We ran DFT-r2SCAN on La8Te3S9 [C2] and found that its volume per atom is 33.6 Å³ per atom. When Cu3AgBi2O8 [P-1] is calculated with DFT-PBEsol, the volume per atom is 11.9 Å³ per atom. We ran DFT-HSE06 on HfPt6Al [P4/mmm] and found that its volume per atom is 15.3 Å³ per atom. We ran PET-OMat-S (machine-learned potential) on Co3PdNi [R3m] and found that its volume per atom is 11.9 Å³ per atom. We ran DFT-PBEsol on BeZnSe2 [Pmc21] and found that its volume per atom is 19.5 Å³ per atom. When Pd4CuSn [C2/m] is calculated with DFT-r2SCAN, the volume per atom is 15.2 Å³ per atom. In experiments on Rb2ZrCl6 (Fm-3m), the volume is 29.29 Å³/atom (diffraction). We ran DFT-r2SCAN on vacancy-ordered double perovskite Rb2ZrCl6 [Fm-3m] and found that its volume per atom is 29.6 Å³ per atom. When NbCoAl [Pnma] is calculated with MACE-MPA-0 (machine-learned potential), the volume per atom is 14.4 Å³ per atom. When stannite-type Ag2ZnSnS4 is calculated with ωB97X, the volume per atom is 23.5 Å³ per atom. In the lab, Ag3O (P-31m) shows a volume of 15.16 Å³/atom (diffraction). When Ag3O [P-31m] is calculated with DFT-r2SCAN, the volume per atom is 15.2 Å³ per atom. When ZrTiCu [I4mm] is calculated with DFT-r2SCAN, the volume per atom is 17.2 Å³ per atom. We ran MACE-MPA-0 (machine-learned potential) on MnFeAl2 [Fm-3m] and found that its volume per atom is 12.3 Å³ per atom. We ran DFT-PBEsol on Sn8C4AsPSe2 [Imm2] and found that its volume per atom is 18.2 Å³ per atom. When PtCu2 [P-3m1] is calculated with EAM (force field), the volume per atom is 12.5 Å³ per atom. When Rh2CoAl [P3m1] is calculated with MACE-MPA-0 (machine-learned potential), the volume per atom is 13.4 Å³ per atom. We ran DFT-r2SCAN on Ta2Mn3Ni [R-3m] and found that its volume per atom is 12.8 Å³ per atom. We ran PET-OMat-S (machine-learned potential) on ScHf4Rh5 [P4/mmm] and found that its volume per atom is 17.4 Å³ per atom. We ran DFT-HSE06 on MgZn3SeSTe2 [C2] and found that its volume per atom is 25.9 Å³ per atom. When Ag2ZnGeSe4 [C2] is calculated with PET-MAD-S 1.6 (machine-learned potential), the volume per atom is 24.8 Å³ per atom. We ran PET-MAD-S 1.6 (machine-learned potential) on Tl2HgBr4 [C2/m] and found that its volume per atom is 34.8 Å³ per atom. When BaYTeSeH [Pmmm] is calculated with DFT-PBEsol, the volume per atom is 28.0 Å³ per atom. When WCo5 [P-62m] is calculated with MACE-MPA-0 (machine-learned potential), the volume per atom is 11.4 Å³ per atom. We ran DFT-r2SCAN on Hf3TaNb2C6 [C2/m] and found that its volume per atom is 11.8 Å³ per atom. We ran PET-MAD-S 1.6 (machine-learned potential) on Ti2PtSiGe [Pmc21] and found that its volume per atom is 15.3 Å³ per atom.